DFT results

Compound  Symmetry  Case  Theory  Remark  Result  measured
Fe3 Ni12 Pd1  P4/mmm  -  r2SCAN+rVV10  -  density of states within about 0.4 eV of the Fermi energy 0.728 states/eV per atom; spin polarization near the Fermi level -59.81 %; largest single-site spin moment (m<sub>max</sub>) 3.198 Bohr magnetons  -
Bi3 La6 P1 S2  C2/m  -  DFT (PBEsol)  -  density of states within about 0.4 eV of the Fermi energy 0.414 states/eV per atom  -
Ag3 F7 Re1  Cm  -  DFT (PBEsol)  -  density of states within about 0.4 eV of the Fermi energy 0.330 states/eV per atom; spin polarization near the Fermi level 90.02 %  -
Pd3 V1  Fmmm  -  DFT (PBEsol)  -  density of states within about 0.4 eV of the Fermi energy 0.844 states/eV per atom; largest single-site spin moment (m<sub>max</sub>) 0.826 Bohr magnetons  -
Fe2Ni9Sn  P4/mmm  -  r2SCAN meta-GGA  -  density of states within about 0.4 eV of the Fermi energy 0.564 states/eV per atom; spin polarization near the Fermi level -49.69 %; largest single-site spin moment (m<sub>max</sub>) 3.214 Bohr magnetons; M<sub>orb</sub> for the most magnetic atomic species 0.036 Bohr magnetons  -
O4 Ti1 V1  Pmn2<sub>1</sub>  at the lattice parameters of VWO<sub>4</sub>  TM  -  density of states within about 0.4 eV of the Fermi energy 0.223 states/eV per atom; spin polarization near the Fermi level 98.18 %; largest single-site spin moment (m<sub>max</sub>) 1.025 Bohr magnetons  -
L12 FePd3  Pm-3m  spins alternating (110) planes  DFT (PBEsol)  -  density of states within about 0.4 eV of the Fermi energy 1.017 states/eV per atom; largest single-site spin moment (m<sub>max</sub>) 3.248 Bohr magnetons; energy relative to the ferromagnetically initialized state 47.13 meV per Fe atom  FePd3 (AuCu3 type, Pm-3m): ordered moment 2.73 μB (for Fe, literature value, atomic order possibly incomplete)
Ta6CrMo5  Immm  -  r2SCAN meta-GGA  -  density of states within about 0.4 eV of the Fermi energy 0.809 states/eV per atom  -
As1 Bi2 P3 Sn8  Pm  -  HSE06 hybrid DFT  -  density of states within about 0.4 eV of the Fermi energy 0.315 states/eV per atom  -
In1 S2 Se2 Ta2  Imm2  -  DFT (PBEsol)  -  density of states within about 0.4 eV of the Fermi energy 0.430 states/eV per atom  -
NbSn2PtTe7Se  Pm  -2.25% uniaxial strain along [001], other dimensions held  DFT (PBEsol)  -  density of states within about 0.4 eV of the Fermi energy 0.555 states/eV per atom; strain-induced change in total energy 4.320 meV per atom; σ (uniaxial, tension positive) -2.138 GPa  -
Co1 Mn2 Ni3 W6  P4mm  -  MGGAC  -  density of states within about 0.4 eV of the Fermi energy 0.781 states/eV per atom; spin polarization near the Fermi level 2.49 %; largest single-site spin moment (m<sub>max</sub>) 3.192 Bohr magnetons  -
AuCuBr6  P3  -  DFT (PBEsol)  -  density of states within about 0.4 eV of the Fermi energy 0.780 states/eV per atom; ΔE vs. R-3 order 8.507 meV per atom  -
Mg3MoN3  Cmcm  -  r2SCAN-L  -  density of states within about 0.4 eV of the Fermi energy 0.104 states/eV per atom  -
Pb3 Si13  R3m  +3% strain applied along the [0001] axis  DFT (PBEsol)  -  density of states within about 0.4 eV of the Fermi energy 0.213 states/eV per atom; strain-induced change in total energy 6.632 meV per atom; σ (uniaxial, tension positive) 2.832 GPa  -
Co1 Ge2 Ni7 Si2  Pm  -  rSCAN  -  density of states within about 0.4 eV of the Fermi energy 0.436 states/eV per atom  -
Mn2 Zn3 Zr1  P4/mmm  -  optB88-vdW  -  density of states within about 0.4 eV of the Fermi energy 0.685 states/eV per atom; largest single-site spin moment (m<sub>max</sub>) 3.192 Bohr magnetons  -
Pd8Sn2Bi  C2/m  -  BEEF-vdW  -  density of states within about 0.4 eV of the Fermi energy 0.449 states/eV per atom  -
Al5 Fe4 Ga1  P4/mmm  ferromagnetic (100) sheets with alternating magnetization  DFT (PBEsol)  -  density of states within about 0.4 eV of the Fermi energy 0.862 states/eV per atom; largest single-site spin moment (m<sub>max</sub>) 0.671 Bohr magnetons; energy relative to the ferromagnetically initialized state 12.28 meV per Fe atom  -
Ti2PtSiGe  Immm  -  HISS+SOC  doubtful: the average over energy may be far from the value at the Fermi level itself, and can even change the other way  density of states within about 0.4 eV of the Fermi energy 0.360 states/eV per atom  -
Au4 In3 Sb1  Cmmm  -  r2SCAN meta-GGA  -  density of states within about 0.4 eV of the Fermi energy 0.397 states/eV per atom  -
BaMn2Ge2  I4/mmm  spins alternating (001) planes  r2SCAN meta-GGA  doubtful: it relaxed to a cell whose proportions differ from the given one's by over 8%  density of states within about 0.4 eV of the Fermi energy 0.513 states/eV per atom; largest single-site spin moment (m<sub>max</sub>) 3.885 Bohr magnetons  BaMn2Ge2 (I4/mmm): ordered moment 3.6 μB (for Mn, 2 K, neutron diffraction)
BaSr3Au4Pb4  C2/m  on the lattice of BaSr3Au4Sn4  WC  -  density of states within about 0.4 eV of the Fermi energy 0.543 states/eV per atom  -
Pt2 S6 Se1 Ta2 Te1  Cm  -  DFT (PBEsol)  -  density of states within about 0.4 eV of the Fermi energy 0.363 states/eV per atom  -